Computed values

- SiC (P3m1): PET-OMAD-S (machine-learned potential) mean atomic volume 10.7 Å^3/atom [measured: SiC (R3m): volume = 10.33 Å³/atom (diffraction)]
- AuCu3-type YIn3 (Pm-3m): r2SCAN meta-GGA dimensionless electron–phonon coupling λ_el-ph 0.497, electron mean free path λ (300 K) 9.418 nm
- antiperovskite Ca3GeN: r2SCAN meta-GGA formation enthalpy -0.86 eV per atom
- HgMgBi (P4/nmm): DFT (PBEsol) (remark: without LO-TO splitting) highest-frequency Γ mode without LO–TO splitting 222 cm^-1
- fluorite-type PtSn2: DFT (PBEsol) mean atomic volume 22.4 Å^3/atom [measured: volume = 22.19 Å³/atom (diffraction)]
- Heusler ZrNi2Ga (Fm-3m): DFT (PBEsol) near-Fermi-level density of states (DOS, window half-width ≈ 0.2 eV) 0.790 states/eV per atom, ⟨v_F⟩ 3.308 10⁵ m/s
- Mg8Pb3Si (Pm-3m): DFT (PBEsol) transverse wave speed c_T in a polycrystalline solid 2.363 km/s, elastic Debye temperature θ_D 267.0 K
- rock salt SrS, at 2 gigapascals: GW (G₀W₀@LDA) theoretical lowest direct bandgap 4.459 eV [measured: SrS (NaCl type, Fm-3m) at ambient pressure: smallest direct gap = 4.83 eV (single crystal, 2 K, direct gap at X point)]
- TiWN2 (P-6m2): r2SCAN meta-GGA (remark: doubtful) phonon resistivity ρ_ph perpendicular to c at T = 300 K 25.32 uOhm cm, phonon-limited resistivity along the c axis at 300 K 54.82 uOhm cm, dimensionless electron–phonon coupling λ_el-ph 0.096, electron mean free path λ (300 K) 20.05 nm
- LiBSiO4 (I-4), +0.8% biaxial strain in the (001) plane: HSE06@PBE theoretical energy band gap 8.42 eV
- MgSiO3 ilmenite, at 9 gigapascals: GLLB-SC harmonic mean of the directional hole effective masses 2.873 m_0
- ordered Sr0.5Ca0.5O (P4/mmm): DFT-LDA (remark: doubtful: it includes the strain energy of another functional's geometry) SrO–CaO mixing energy (Fm-3m endmembers as reference) 55.08 meV atom⁻¹